Fe3Sn [No. 221] by DFT (PBE) → density 8.582 g/cm³, mean distance to the nearest neighbour 2.695 Å, lattice constant a 3.812 Å, mean distance from the Sn site to its 12 nearest neighbours 2.695 Å
FeB-type LaSi [No. 62], under an applied pressure of 2 GPa by PET-OMat-S (machine-learned potential) → volume 25 Å³ per atom; vs experiment: LaSi (Pnma) at ambient pressure: volume 25.16 Å³/atom (diffraction)
Zr3GeO8 [No. 47] by PET-MAD-S 1.6 (machine-learned potential) → shear modulus (Hill average) 96.55 GPa, Young's modulus (Hill average) 251.8 GPa, Poisson's ratio (Hill average) 0.304, longitudinal speed of sound in a polycrystal 7.928 km/s, transverse speed of sound in a polycrystal 4.209 km/s, elastic Debye temperature 611.0 K
Pb5C3Ge2 [No. 44] by DFT (PBE) → formation energy 1.0 eV per atom